DFT results

optB88-vdW gives PtS₂ (space group P-3m1) (remark: doubtful: it relaxed to a cell whose proportions differ from the given one's by over 8%) an average volume per atom of 19 Å^3/atom. As measured, it has a volume of 18.26 Å³/atom (diffraction). MACE-MPA-0+D3(BJ) (machine-learned potential) predicts that ScNbO₄ (space group P-4m2) has an average volume per atom of 11 Å^3/atom. PBE+SOC gives GaAl₂Sb₃ (space group P3m1) ((10-10)-plane biaxial strain: +0.8%) an average volume per atom of 30 Å^3/atom. GGA-PBE gives Sr2RuNbO6 (space group P4/mmm) (-1% uniaxial strain along [110]) an average volume per atom of 13 Å^3/atom. PET-MAD-S 1.6 (machine-learned potential) gives MgPbZn₃S₅ (space group R3m) an average volume per atom of 23 Å^3/atom. PET-MAD-S 1.6 (machine-learned potential) predicts that ordered PbTe₀.₂₅Se₀.₇₅ (space group Pm-3m) (-1.2% axial strain in the [111] direction) has an average volume per atom of 31 Å^3/atom. SevenNet-l3i5 (machine-learned potential) predicts that LiGaO₂ (space group Cmmm) has an average volume per atom of 12 Å^3/atom. In the lab, LiGaO2 (Pna21) shows a volume of 10.75 Å³/atom (diffraction). GGA-PBEsol gives NiPtAl₅ (space group R3m) an average volume per atom of 15 Å^3/atom. r²SCAN predicts that NbMoS₃ (space group P2₁/m) has an average volume per atom of 17 Å^3/atom. PET-OMat-S (machine-learned potential) gives ordered PtGe₀.₂₅Si₀.₇₅ (space group Pm) ((100)-plane biaxial strain: -2.4%) an average volume per atom of 15 Å^3/atom. GGA-PBEsol gives Ti₂NbC₂N (space group I4mm) (-3% axial strain in the [100] direction) an average volume per atom of 10 Å^3/atom. PET-OMat-S (machine-learned potential) gives MgPtAs₂ (space group R3m) an average volume per atom of 24 Å^3/atom.